HgB2C8As8 (space group P-3m1, no. 164) by SG4 => calculated band gap 0.30 eV
MnRhSb (space group F-43m) by HSE06 => calculated band gap 0.00 eV
delafossite silver aluminium oxide (space group R-3m, no. 166), (10-10) in-plane biaxial strain of +2.4% by HSE06 => calculated band gap 2.54 eV; vs experiment: unstrained AgAlO2 (3-layer polytype, R-3m): band gap = 3.2 eV (powder, diffuse reflectance)
ScAlF6 (space group Fm-3m, no. 225) by QSGW => calculated band gap 13.84 eV
Ca2AgSn (space group P4/mmm, no. 123) by OFR2 => calculated band gap 0.00 eV
PtB (space group P63/mmc) by HSE06 => calculated band gap 0.00 eV
HgCd2Zn3Te6 (space group P3m1, no. 156) by HISS+SOC => calculated band gap 1.24 eV
RbKSn2Sb2 (space group P4mm) by HSE06 => calculated band gap 0.00 eV
Ga3BP4 (space group P-4m2, no. 115), (001) in-plane biaxial strain of +2.25% by HSE06 => calculated band gap 1.36 eV
InTe (space group Immm) by r2SCAN+D3(BJ) => calculated band gap 0.00 eV; vs experiment: InTe (tetragonal TlSe-type, I4/mcm): band gap = 0.4 eV (77 K, scanning tunnelling spectroscopy)
RuPt (space group Pmmn, no. 59) by AM05 => calculated band gap 0.00 eV
TaNbW2B2 (space group Pm, no. 6) by HSE06 => calculated band gap 0.00 eV
WSbO4 (space group Pnc2, no. 30), at the lattice parameters of WBiO4 by HSE12s => calculated band gap 0.00 eV
vanadous chloride (space group C2/m, no. 12) by MVS => calculated band gap 2.21 eV
Sb2SSeTe (space group P21/m, no. 11), (010) in-plane biaxial strain of +2% by HSEsol => calculated band gap 0.57 eV
BaCa4Mg (space group P4/mmm) by HSE03 => calculated band gap 0.00 eV
MgHg2S3 (space group Cm, no. 8) by HSE06 => calculated band gap 1.53 eV
CuAl7 (space group Fmmm) by HSE06 => calculated band gap 0.00 eV
Ba2ScSbO6 (space group Fm-3m, no. 225) by GW (G0W0 from r2SCAN) => calculated band gap 5.89 eV; vs experiment: band gap = 4.2 eV (powder, diffuse reflectance)
wurtzite zinc monoxide by HSE06 => calculated band gap 2.51 eV; vs experiment: band gap = 3.44 eV (0 K, direct)
stannite Cu2CdSiTe4 (space group I-42m, no. 121), (110) in-plane biaxial strain of +1% by r2SCAN => calculated band gap 0.62 eV
Li2AgZn (space group P4/mmm, no. 123), at a pressure of 6 GPa by HISS => calculated band gap 0.00 eV
K2Li4BiSb (space group Pmm2, no. 25) by PBEsol+D3(BJ) (remark: doubtful: it relaxed to a cell whose proportions differ from the given one's by over 8%) => calculated band gap 0.85 eV
SnSi7 (space group R3, no. 146), under biaxial strain of +4.5% in the (0001) plane, other dimensions fixed by PBEsol => calculated band gap 0.00 eV
Al2NP (space group P3m1, no. 156), (0001) in-plane biaxial strain of +1% by vdW-DF3-opt1 => calculated band gap 0.00 eV
GaAlAsBi (space group P3m1, no. 156), at the lattice parameters of GaAlAsSb by HSE06 => calculated band gap 0.28 eV
RhPt3Zn4 (space group P4/mmm, no. 123), sheared by +1.5% between the [100] and [001] axes by HSE06 => calculated band gap 0.00 eV
V4CN3 (space group P2/m, no. 10) by HSE12 => calculated band gap 0.00 eV
pyrite-type MgSe2 by MS2 => calculated band gap 2.24 eV
Mo3Sn (space group Pm-3n, no. 223), at the lattice parameters of Mo3Al by HISS => calculated band gap 0.00 eV
Ca2NiPtN (space group P4/mmm, no. 123) by HSE06 => calculated band gap 0.00 eV
ZnIn2S2Se2 (space group P1, no. 1), at a pressure of 2 GPa by HSE06 => calculated band gap 2.23 eV